Simulation summary

GGA-PBEsol predicts that K₂MnS₂ in No. 72 (same cell size and shape as Rb₂MnS₂) has a maximum site-projected spin moment of 4.485 μ_B. Experimentally, unstrained K2MnS2 (orthorhombic K2MnS2 type, Ibam) has an ordered moment of 2.279 μB (single crystal, for Mn, 4 K, single-crystal neutron diffraction).
PBE+U predicts that CsF₅FePt in No. 74 has a maximum site-projected spin moment of 3.780 μ_B.
AM05 predicts that CoF₄Li in No. 14 (remark: not the ground state) has a maximum site-projected spin moment of 3.063 μ_B. In the lab, it shows an ordered moment of 3.62 μB (for Co, at 2 K, by neutron diffraction, on a powder).
PBE+U predicts that AuCu₂Gd₃ in No. 227 has a maximum site-projected spin moment of 7.090 μ_B.
GGA-PBEsol predicts that a sheet of nickel phosphorus trisulfide (remark: not the ground state) has a maximum site-projected spin moment of 1.066 μ_B.
PBE0 gives alpha-quartz-type FePO4 in P3121 (-1.5% biaxial strain in the (11-20) plane, other dimensions held) (remark: not the ground state) a maximum site-projected spin moment of 4.204 μ_B. As measured, FePO4 (Pnma) has an ordered moment of 4.15 μB (for Fe, at 2 K, by neutron diffraction, on a powder).
GGA-PBE predicts that C₂Cr₁₇Sc₂ in No. 12 has a maximum site-projected spin moment of 0.000 μ_B.
PBE+U gives HgMn4V3O12 in R-3 a maximum site-projected spin moment of 4.530 μ_B.
WC gives Mo4AlS8 in F-43m (remark: doubtful: the smearing may have much effect on the result) a maximum site-projected spin moment of 0.000 μ_B.
DFT-LDA predicts that AgCuF₄Na in No. 7 has a maximum site-projected spin moment of 0.654 μ_B.
GGA-PBE predicts that Li₂NiO₈W₂ in No. 2 ((010)-plane biaxial strain: -1%) has a maximum site-projected spin moment of 1.630 μ_B. Measurements on Li2NiO8W2 (P-1) find an ordered moment of 1.8 μB (for Ni, at 1.5 K, by neutron diffraction, on a powder).
r²SCAN predicts that CoO₂Zn in No. 156 (ferromagnetic order) has a maximum site-projected spin moment of 2.541 μ_B.
r²SCAN+rVV10 predicts that chromium nitride in No. 139 has a maximum site-projected spin moment of 2.292 μ_B. In the lab, CrN (orthorhombic antiferromagnetic, Pnma) shows an ordered moment of 2.36 μB (for Cr, neutron diffraction).
HSEsol predicts that Co2RuO4 in Imma (+2% uniaxial strain along [010]) has a maximum site-projected spin moment of 2.461 μ_B.
DFT-LDA predicts that titanium disilicide in No. 225 (remark: doubtful) has a maximum site-projected spin moment of 0.000 μ_B.
GGA-PBE gives α-FeHO₂ ((010)-plane biaxial strain: +2%) a maximum site-projected spin moment of 3.680 μ_B, a strain-induced change in total energy of 3.357 meV atom⁻¹ and an avg. in-plane stress (+ = tension) of 3.260 GPa. Experimentally, FeHO2 (Pnma) has an ordered moment of 3.64 μB (for Fe, at 65 K, by neutron diffraction, on a powder).
DFT-LDA predicts that B2 HfCo in Pm-3m (remark: not the ground state; doubtful) has a maximum site-projected spin moment of 0.001 μ_B.
PBEsol+U gives Cs₂MnTe₂ in No. 72 (under uniaxial strain of -4.5% in the [010] direction) a maximum site-projected spin moment of 4.538 μ_B.
r²SCAN gives calcium manganite in No. 221 (7.5 GPa) a maximum site-projected spin moment of 2.619 μ_B. Measurements on CaMnO3 (orthorhombic perovskite, Pnma) at ambient pressure find an ordered moment of 2.75 μB (for Mn).
PBE+U gives CoO₂Tl in No. 33 a maximum site-projected spin moment of 2.630 μ_B.
PBE+U gives rhodochrosite (manganese carbonate) in No. 167 (under uniaxial strain of -1% in the [112̄0] direction) a maximum site-projected spin moment of 4.661 μ_B. As measured, unstrained MnCO3 (calcite, R-3c) has an ordered moment of 5 μB (for Mn).
GGA-PBE gives hexagonal GdH₃O₃ ((0001)-plane biaxial strain: -1%) a maximum site-projected spin moment of 6.792 μ_B, a strain-induced change in total energy of 0.854 meV atom⁻¹ and an avg. in-plane stress (+ = tension) of -1.040 GPa.
r²SCAN gives FeLiNa₃O₃ in No. 9 a maximum site-projected spin moment of 3.540 μ_B.
rev-vdW-DF2 gives BrINi in No. 160 ((0001)-plane biaxial strain: +2%) a maximum site-projected spin moment of 1.240 μ_B, a strain-induced change in total energy of 5.601 meV atom⁻¹ and an avg. in-plane stress (+ = tension) of 1.785 GPa.
r²SCAN gives KNbO₈V₂ in No. 148 a maximum site-projected spin moment of 0.000 μ_B.
MS2 gives lithium cobalt phosphate in No. 82 a maximum site-projected spin moment of 2.677 μ_B. As measured, LiCoPO4 (olivine, Pnma) has an ordered moment of 3.35 μB (for Co).
r²SCAN predicts that CrIn₂O₄ in No. 227 (remark: not the ground state) has a maximum site-projected spin moment of 3.576 μ_B.
GGA-PBEsol gives BaNdO₅V₂ in No. 123 a maximum site-projected spin moment of 2.960 μ_B.
r²SCAN gives O3-lithium chromium oxide (remark: not the ground state) a maximum site-projected spin moment of 2.871 μ_B. Experiment gives LiCrO2 (R-3m) an ordered moment of 2.68 μB (for Cr, give or take 0.13).
r²SCAN gives FeO₇Rb₃Sn₂ in No. 15 a maximum site-projected spin moment of 4.010 μ_B.
GGA-PBEsol predicts that Cs2NaCoF6 in R-3m (-0.5% biaxial strain in the (0001) plane) has a maximum site-projected spin moment of 2.985 μ_B, a strain-induced change in total energy of 0.201 meV atom⁻¹ and an avg. in-plane stress (+ = tension) of -0.349 GPa.
PBE+D3(BJ) predicts that INdO in No. 129 has a maximum site-projected spin moment of 2.873 μ_B.